[PBE] ZnSnO3 (P2/c), -3% biaxial strain in the (001) plane, other dimensions held (remark: without LO-TO splitting): highest zone-center phonon frequency = 682 cm⁻¹
[PET-OMAD-S (machine-learned potential)] zinc-blende InP (F-43m): formation energy = -0.2 eV per atom [experiment: formation enthalpy = -88.7 kJ/mol (298 K)]
[PET-OMat-S (machine-learned potential)] SnP3 (R-3m), +4.5% uniaxial strain along [0001] (remark: without LO-TO splitting): highest zone-center phonon frequency = 403 cm⁻¹
[LDA] RbO (P6_3/mmc): volume = 19 Å³ per atom
[rev-vdW-DF2] PtSSe, two-dimensional structure, -0.8% biaxial strain in its plane: lowest optical phonon at the zone centre (negative if imaginary) = 203.6 cm⁻¹
[r2SCAN] HfCrCSi (R3m), at 6 GPa: density of states within about 0.2 eV of the Fermi level = 0.444 states/eV per atom, mean Fermi velocity = 2.436 10⁵ m/s
[PBE] LuSi2TaO8 (I-4), -1.2% biaxial strain in the (001) plane: strain normal to the (001) plane = 1.136 %
[LDA] LaIr3 (R-3m), at 16 GPa: volume = 17 Å³ per atom
[PBE] SnGe2Te3 (Cm), -1% biaxial strain in the (100) plane: volume = 30 Å³ per atom
[PBEsol] CuInI4 (R-3m): density of states within about 0.2 eV of the Fermi level = 0.935 states/eV per atom
[WC] alpha-quartz SiO2 (P3221), +1% biaxial strain in the (0001) plane: calculated smallest direct gap = 6.189 eV [experiment: unstrained SiO2 (P42/mnm): optical gap = 8.75 eV (single crystal, 290 K, optical absorption threshold)]
[PBE] RuFeS4 (P2/m) (remark: doubtful: it includes the strain energy of another functional's geometry): formation energy = -0.5 eV per atom
[HSEsol] H2PbFe2As2O10 (C2/m), spins alternating (110) planes: calculated band gap = 3.1 eV
[r2SCAN] K2MnGe2O6 (C222_1): largest spin moment on one atom = 4.470 μB
[r2SCAN] WGeSi (Ibam), -2.4% uniaxial strain along [010]: longest distance from Si to its first shell of neighbours = 2.681 Å, mean transverse strain = 0.349 %
[PBE] Pb3PSb (P2), Pmm2 order: calculated band gap = 0.0 eV
[PET-MAD-S 1.6 (machine-learned potential)] LuGaAl2S6 (R3) (remark: without LO-TO splitting): highest zone-center phonon frequency = 369 cm⁻¹
[r2SCAN] Na5Mn4FeO10 (R-3m): largest spin moment on one atom = 4.130 μB
[PBE] TaMnSb (Pnma): volume = 17 Å³ per atom
[SevenNet-0 (machine-learned potential)] SrNbAsS6 (P312): lowest optical phonon at the zone centre (negative if imaginary) = -66.36 cm⁻¹
[PBE] ordered Zr0.25Ti0.75O2 (P2/m), +1.5% biaxial strain in the (100) plane: volume = 11 Å³ per atom
[PET-OMAD-S (machine-learned potential)] Ba2TiSnO6 (Fm-3m), at 8 GPa: volume = 13 Å³ per atom
[LDA] HfZrCoP (Pm): formation energy = -1.0 eV per atom
[PBEsol] CsReN2F2 (C2/c), -2% uniaxial strain along [100]: energy relative to the unstrained cell = 1.889 meV/atom, uniaxial stress, positive in tension = -1.377 GPa